Crystal  Space group  System  Theory  Remark  Result  experimental value
BaSrDy4O8  Pmc21  -  PBE0  4f moments left out  magnetic moment 0.0 μ_B/atom  -
LaAg4Ga2  Cmmm, no. 65  (130) facet  DFT-r2SCAN  -  electron work function 3.9 eV  -
Lu2MgTe4  Fd-3m, no. 227  -  DFT-HSE06  -  calculated electronic band gap 1.4 eV  -
AlSb2Te  P4/mmm, no. 123  -  r2SCAN+rVV10  -  G 27 GPa; Young's modulus E 70 GPa  -
Mn3Ga4  C2/m, no. 12  -  r2SCAN+DMFT at 600 K with a fixed double counting  -  relative change in ρ at one-tenth of the assumed scattering rate 1 %; DMFT power factor in the paramagnetic state at 600 K 0.0 μW/(cm K²); paramagnetic-state electron thermal conductivity at 600 K from dynamical mean-field theory 8.2 W/m-K  -
LiSrYS3  Cmcm, no. 63  -  DFT-HSE06  -  calculated E_g (direct) 3.01 eV  -
Sc6ZnTe2  P-62m, no. 189  (11-20) facet  DFT (LDA)  -  surface energy σ 1.2 J/m2  -
Pt4Si  P4/nmm, no. 129  (001) facet  DFT-r2SCAN  -  surface energy σ 1.8 J/m2  -
Ca2FeIrO6  P21/c, no. 14  -  DFT-r2SCAN  -  bulk elastic modulus 172 GPa  -
sodalite-type Cd4Al6O12Te  -  (211) facet  DFT-r2SCAN  may be polar  surface energy σ 1.6 J/m2  -
orthorhombic perovskite YInO3  -  -  DFT-r2SCAN  -  cell volume per atom 13 Å^3/atom  YInO3 (P63cm): volume 13.86 Å³/atom (diffraction)
LiVF3  R3c, no. 161  -  r2SCAN+U  -  G 32 GPa; Young's modulus E 84 GPa  -
Ti6CN3  P21/m, no. 11  -  DFT-r2SCAN  -  cell volume per atom 11 Å^3/atom  -
MgAuF5  P-1, no. 2  -  DFT-r2SCAN  -  highest principal lattice thermal conductivity (LTC) at 300 K from an r2SCAN phonon BTE calculation 5.86 W/m-K  -
Sr2Bi2Te5  P-3m1, no. 164  -  r2SCAN+rVV10  -  highest principal lattice thermal conductivity (LTC) at 300 K from an r2SCAN phonon BTE calculation 2.14 W/m-K  -
As2Se5  Fdd2  (001) surface  r2SCAN+rVV10  may be polar  surface energy σ 0.4 J/m2  -